Calculated properties

Crystal  Symmetry  Case  Theory  Result  experimental value
CdMnGeO5  C2/c  -  PBE+U  ΔEf -1.82 eV atom⁻¹  -
Ga3SbN4  Cm  -  r2SCAN  mass density 6.275 g/cm^3; average nearest-neighbour interatomic distance 1.956 Å; lattice parameter a 12.30 Å; unit-cell parameter b 3.268 Å; lattice constant c 5.477 Å; conventional unit-cell parameter β 111.6 degrees  -
CaTiO3  Pm-3m  on the lattice of CaSnO3  WC  calculated minimum direct band gap 2.090 eV  unstrained CaTiO3 (orthorhombic perovskite, Pnma): smallest direct gap = 3.5 eV (Gamma-Gamma, approximate)
Al2Ru  Fm-3m  -  WC  calculated band gap 0.00 eV  Al2Ru (Fddd): band gap = 0.3 eV (polycrystal, 95% dense, Arrhenius fit of resistivity above 500 K)